First-principles data

Within r2SCAN+rVV10, AlCaH<sub>6</sub>LiO<sub>6</sub> (R3, no. 146) is found to have an average volume per atom of 7.9 Å3/atom.
B<sub>3</sub>Br<sub>3</sub>Cs (Fm-3m, no. 225) was studied in DFT (PBE), where its average volume per atom equals 30.8 Å3/atom.
Within r2SCAN+D4, CuGe<sub>3</sub>LiTe<sub>4</sub> (R3m, no. 160) is found to have an average volume per atom of 25.1 Å3/atom.
Within DFT (r2SCAN), K<sub>3</sub>RbS<sub>2</sub> (R3m, no. 160) is found to have an average volume per atom of 35.4 Å3/atom.
Within r2SCAN+rVV10, NaTiF5 (P21/m) is found to have an average volume per atom of 13.4 Å3/atom.
Within r2SCAN+rVV10, 3R-molybdenum disulphide is found to have an average volume per atom of 18.0 Å3/atom. As measured, it has a volume of 17.73 Å³/atom (diffraction).
AuCa<sub>2</sub>Rh (Fm-3m, no. 225) was studied in DFT (r2SCAN), where its average volume per atom equals 21.4 Å3/atom.
Within DFT (PBE), AlEu<sub>2</sub>O<sub>6</sub>Ta (I4/m, no. 87) is found to have an average volume per atom of 12.0 Å3/atom.
Within hybrid DFT (HSE06), BaFKSe (P4/nmm, no. 129) is found to have an average volume per atom of 27.6 Å3/atom.
FeSiZr (Pnma, no. 62) was studied in DFT (r2SCAN), where its average volume per atom equals 15.4 Å3/atom.
As<sub>2</sub>HgK<sub>2</sub>Mg (Ibam, no. 72) was studied in HSEsol, where its average volume per atom equals 26.4 Å3/atom.
N<sub>3</sub>Tc<sub>4</sub> (I4/mmm, no. 139) was studied in DFT (r2SCAN), where its average volume per atom equals 10.6 Å3/atom.
Within r2SCAN+U, manganese trichloride (MnCl<sub>3</sub>) (C2/m, no. 12) is found to have an average volume per atom of 24.8 Å3/atom.
Within DFT (r2SCAN), Sc2ReIr (Fm-3m) is found to have an average volume per atom of 16.7 Å3/atom.
Within DFT (PBEsol), RbSmTe<sub>2</sub> (R-3m, no. 166) is found to have an average volume per atom of 37.1 Å3/atom.
gamma-cesium tin tribromide was studied in r2SCAN+rVV10, where its average volume per atom equals 37.7 Å3/atom.
Within DFT (PBE), Au<sub>2</sub>Ga<sub>4</sub>Mg<sub>3</sub> (I4/mmm, no. 139) is found to have an average volume per atom of 18.8 Å3/atom.
Ba<sub>2</sub>CuF<sub>6</sub> (Cmce, no. 64) was studied in DFT (PBE), where its average volume per atom equals 16.0 Å3/atom. Experiment gives it a volume of 15.09 Å³/atom (diffraction).
Within r2SCAN+rVV10, BiGeO<sub>6</sub>Ta (P312, no. 149) is found to have an average volume per atom of 12.6 Å3/atom.
Within DFT (PBE), S<sub>4</sub>SbTl<sub>3</sub> (P-1, no. 2) is found to have an average volume per atom of 31.5 Å3/atom. Experiment gives S4SbTl3 (P1) a volume of 27.74 Å³/atom (diffraction).
disodium oxide (Na<sub>2</sub>O) (Pnma, no. 62) was studied in DFT (r2SCAN), where its average volume per atom equals 12.9 Å3/atom. As measured, Na2O (Fm-3m) has a volume of 14.25 Å³/atom (diffraction).
Na6Ru3O10 (C2) was studied in DFT (r2SCAN), where its average volume per atom equals 11.8 Å3/atom.
Within DFT (PBE), orthorhombic RbLiBeCl4 (#40) is found to have an average volume per atom of 27.7 Å3/atom.
Within DFT (PBE), Cu<sub>2</sub>ILa<sub>2</sub> (P6<sub>3</sub>/mmc, no. 194) is found to have an average volume per atom of 27.9 Å3/atom.
BeCaSm<sub>3</sub> (Pm-3m, no. 221) was studied in DFT (r2SCAN), where its average volume per atom equals 33.7 Å3/atom.
CaLaCuSe2S (Cmcm) was studied in r2SCAN+rVV10, where its average volume per atom equals 22.4 Å3/atom.
CoI<sub>6</sub>Pt (C2, no. 5) was studied in r2SCAN+U+rVV10, where its average volume per atom equals 34.1 Å3/atom.
FeLuMnO<sub>4</sub> (R3m, no. 160) was studied in r2SCAN+U+rVV10, where its average volume per atom equals 12.4 Å3/atom.
F<sub>6</sub>Rb<sub>2</sub>Th (P-62m, no. 189) was studied in DFT (r2SCAN), where its average volume per atom equals 17.3 Å3/atom. As measured, it has a volume of 17.29 Å³/atom (diffraction).
Within r2SCAN+U, Mn<sub>5</sub>O<sub>6</sub>Sr (P31m, no. 157) is found to have an average volume per atom of 14.3 Å3/atom.
Br<sub>6</sub>Nb<sub>2</sub>SeTe (P2, no. 3) was studied in r2SCAN+D4, where its average volume per atom equals 29.9 Å3/atom.
Na<sub>2</sub>NbO<sub>6</sub>Ta (P2<sub>1</sub>, no. 4) was studied in DFT (r2SCAN), where its average volume per atom equals 11.8 Å3/atom.